Calculations on cubic Zn₆Si₂NF (No. 225) with DFT (r2SCAN) yield a mean atomic volume of 15 Å^3/atom.

Calculations on rhombohedral Hg₃Zn₄Te₇ (No. 160) (R3m-ordered, unlike-pair fraction 29%) with DFT (r2SCAN) yield a mean atomic volume of 31 Å^3/atom.

Calculations on hexagonal SrMgGa₄ (No. 187) with vdW-DF-cx yield a mean atomic volume of 21 Å^3/atom.

Calculations on orthorhombic YPd (No. 63) with MACE-MPA-0 (machine-learned potential) yield a mean atomic volume of 23 Å^3/atom.

Calculations on TbPtC2 (Amm2) (+1% uniaxial strain along [100]) with PET-OMat-S (machine-learned potential) yield a mean atomic volume of 14 Å^3/atom.

Calculations on monoclinic MoPO₅ (No. 15) (4 GPa) with DFT (r2SCAN) yield a mean atomic volume of 12 Å^3/atom. Experimentally, MoPO5 (Cc) at ambient pressure has a volume of 12.23 Å³/atom (300 K, diffraction).

With TPSS, we obtain for L12 TiPt3 (Pm-3m) (+1% uniaxial strain along [001]) a mean atomic volume of 15 Å^3/atom. Measurements on unstrained TiPt3 (Pm-3m) find a volume of 14.80 Å³/atom (diffraction).

With hybrid DFT (HSE06), we obtain for monoclinic Li₄Si₂S₅O (No. 8) a mean atomic volume of 18 Å^3/atom.